First-principles data

Cd2Hg2Cl3I5 [Pmm2] by PBE+D3(BJ) => directionally averaged hole effective mass (harmonic mean) 0.790 m_e
Fe3IrNi2B6 [Amm2] by MACE-MPA-0 (machine-learned potential) (remark: without LO-TO splitting) => ω_max(Γ) 723 cm-1
t-tellurium, (0001)-plane biaxial strain: +2% by PBE+D3(BJ) => lattice parameter a 4.388 angstrom, unit-cell edge length c 5.859 angstrom, theoretical density 6.508 g cm⁻³, out-of-plane strain ε⊥ for the (0001) orientation -1.556 % [measured: unstrained Te (A8, P3121): a = 4.456, c = 5.927 Å (298 K); unstrained Te (metallic, P3121): density 6.25 g/cm³ (293 K)]
MgCdZn2Se4 [Pm] by PBE0@PBE => calculated VBM–CBM gap 3.0 eV
CoPtAl2 [P4/mmm] by LDA (VWN) => calculated VBM–CBM gap 0.0 eV
SrAl2HfO6 [R32], at 1.5 gigapascals by HSE06@PBE => calculated minimum vertical band gap 5.663 eV
Na8VBi4 [Fd-3m] by DFT-PBE => formation enthalpy -0.3 eV/atom
NbVO5 [Cm], +1.5% biaxial strain in the (001) plane by DFT-PBEsol => directionally averaged hole effective mass (harmonic mean) 2.160 m_e, energy relative to the unstrained structure 5.989 meV per atom, average in-plane stress (tensile positive) 4.872 GPa
Cd5HgS2Se4 [P3m1], (0001)-plane biaxial strain: +2.4% by HSE06@PBE => calculated minimum vertical band gap 1.015 eV
TaTiCo6 [P-6m2] by PW91 => atomic volume 12 Å^3/atom
Na3LiZn2S4 [Imm2], at 5 GPa by DFT-PBEsol => atomic volume 17 Å^3/atom
TaWSe8 [P422] by DFT-PBE => lowest zone-center optical phonon frequency (negative if imaginary) -88.27 cm-1
MoWO6 [P4mm], -1.2% biaxial strain in the (110) plane by DFT-PBEsol => atomic volume 14 Å^3/atom
wurtzite SiGe by DFT-PBEsol => elastic Debye temperature θD 451.6 K
orthorhombic zinc silicon nitride, [010]–[001] shear strain: +2.25% by DFT-PBE => directionally averaged hole effective mass (harmonic mean) 1.166 m_e, energy relative to the unstrained structure 1.834 meV per atom, τ 2.475 GPa
In2GaPAs2 [Immm], at 2 gigapascals by DFT-PBE => electronic density of states near the Fermi level (within about 0.2 eV) 0.517 states/eV per atom
chromium sulfide bromide [Pmmn] by rVV10 => total magnetic moment per atom 1.0 μB per atom [measured: saturation moment per atom 0.9167 μB (orthorhombic layered van der Waals, single crystal, in a saturating field, magnetization)]
hcp cobalt [P6_3/mmc] by DFT-r2SCAN => electronic density of states near the Fermi level (within about 0.2 eV) 0.776 states/eV per atom, spin polarization near the Fermi level -68.87 %, largest on-site spin moment 1.958 μB [measured: ordered moment 1.71 μB (powder, for Co)]
Ga2PAs [P3m1], uniaxially strained by -0.8% along [0001] by PET-OMat-S+D3(BJ) (machine-learned potential) => atomic volume 21 Å^3/atom
hieratite (potassium hexafluorosilicate), (001) in-plane biaxial strain of +3%, no out-of-plane cell relaxation by DFT (LDA) => energy relative to the unstrained structure 6.369 meV per atom, average in-plane stress (tensile positive) 2.557 GPa
TiCrRu2N4 [P3m1], at 2.5 gigapascals by DFT-PBEsol => lattice parameter a 2.812 angstrom, unit-cell edge length c 10.68 angstrom, theoretical density 8.131 g cm⁻³, mean nearest-neighbour distance 2.015 angstrom, average of the 6 shortest interatomic distances from the Ru site 2.155 angstrom
TaW3S8 [Pmm2], (010)-plane biaxial strain: +1% by r²SCAN+D3(BJ) => lattice parameter a 3.242 angstrom, unit-cell edge length b 12.23 angstrom, unit-cell edge length c 5.621 angstrom, theoretical density 7.369 g cm⁻³, mean nearest-neighbour distance 2.420 angstrom, d_min(W–first shell) 2.412 angstrom
GaAl2BN4 [Cm] by HSE06@PBE => calculated minimum vertical band gap 4.388 eV
YScSi2O7 [C2/c], 33% unlike-species pairs, C2 ordering by HSE03 => calculated VBM–CBM gap 6.2 eV